Calculated properties

According to DFT-LDA, a neutral Pd vacancy in ZrPdTe4 (P-3m1, trigonal) (24-atom cell, from the pure elements) (remark: doubtful: it includes the strain energy of another functional's geometry) has a defect formation energy of 2.30 eV.
Measurements on bulk Ni (Fm-3m) find a band gap of 0 eV (a metal, no gap). At the r2SCAN meta-GGA level, the (311) facet of Ni (11.5 Å film) shows a calculated energy band gap of 0.00 eV.
At the AM05 level, BaPbAl4S8 (P422, tetragonal) shows a volume of 24.1 A^3/atom.
At the SG4 level, the neutral B interstitial in Ca3Mg2Ag (C2/m, monoclinic) (36-atom cell, from the pure elements) (remark: doubtful: it includes the strain energy of another functional's geometry) shows a defect formation energy of 1.42 eV.
According to r2SCAN meta-GGA, the (010) facet of Ti3B4 (Immm, orthorhombic) (6.5 Å film) has a calculated energy band gap of 0.00 eV.
According to HSE06 hybrid DFT, InGa2AlSe6 (C2/c, monoclinic) has a heat of formation of -0.68 eV atom⁻¹.
According to DFT-LDA, a neutral Si vacancy (site 4 of 8) in SnGe5Si8 (Cm) (42-atom cell) has a net spin magnetisation per cell of 0.008 μB and a maximum local spin moment of 0.001 μB.
At the r2SCAN meta-GGA level, a W-on-Ti substitution in Ti4Cu3O12 (Im-3, cubic) (1 in 8) shows a lattice constant a of 7.333 angstrom, a ⟨d⟩ from the doped site to its 6 NNs of 1.922 angstrom and a ΔV_atom/V_atom of 0.911 %.
According to LAK, Al2ScCd (I4/mmm, tetragonal) has an electronic DOS in a window of about ±0.4 eV centered on the Fermi energy of 0.479 states/eV per atom.
At the DFT (PBEsol) level, Cu substituting for Co in CoHfF6 (Fm-3m) (1 in 4) (remark: doubtful) shows an electronic DOS in a window of about ±0.4 eV centered on the Fermi energy of 0.472 states/eV per atom, a spin polarisation in the vicinity of the Fermi level of -65.11 %, a net spin magnetisation per cell of 8.579 μB and a maximum local spin moment of 2.705 μB.
At the v2-sregTM level, a neutral W vacancy (6-fold site) in Ta2W2S7Te (P1) (24-atom cell) (remark: doubtful: the cell, or its vacuum, may be too small for this result) shows an electronic DOS in a window of about ±0.4 eV centered on the Fermi energy of 0.346 states/eV per atom.
At the HSE06+D3 level, a 2D slab of TiSn4Se10 (C2/m, monoclinic) (2 layers) shows a conduction band minimum below the vacuum level of 5.48 eV.
According to rev-vdW-DF2, the (010) facet of ScMoB2 (Amm2, orthorhombic) (9.7 Å film) has a calculated energy band gap of 0.00 eV.
At the HSE06 hybrid DFT level, ScHfRuCo (P4mm, tetragonal) shows an electronic DOS in a window of about ±0.2 eV centered on the Fermi energy of 0.311 states/eV per atom and a spin polarisation in the vicinity of the Fermi level of 38.15 %.
At the r2SCAN+D3(BJ) level, the (001) facet of V4AgS8 (I-4m2, tetragonal) (14.4 Å film) shows an electronic DOS in a window of about ±0.2 eV centered on the Fermi energy of 0.340 states/eV per atom, a spin polarisation in the vicinity of the Fermi level of 70.16 % and a maximum local spin moment of 1.570 μB.
According to r2SCAN meta-GGA, Zr3N2 (Immm, orthorhombic) has a lattice constant a of 3.278 angstrom, a lattice constant b of 4.508 angstrom, a unit-cell edge length c of 9.918 angstrom, a theoretical density of 6.836 g/cm^3, a mean nearest-neighbour (NN) spacing of 2.266 angstrom and a mean nearest-neighbour (NN) distance of nitrogen for a coordination number of 6 of 2.273 angstrom.